How well do first-principles methods describe C10H14Cl2N2O2Pd (P-1)?

Volume
- lab: 10.89 Å³/atom (296 K, diffraction)
- calculated, r2SCAN+rVV10: 10.06 Å³/atom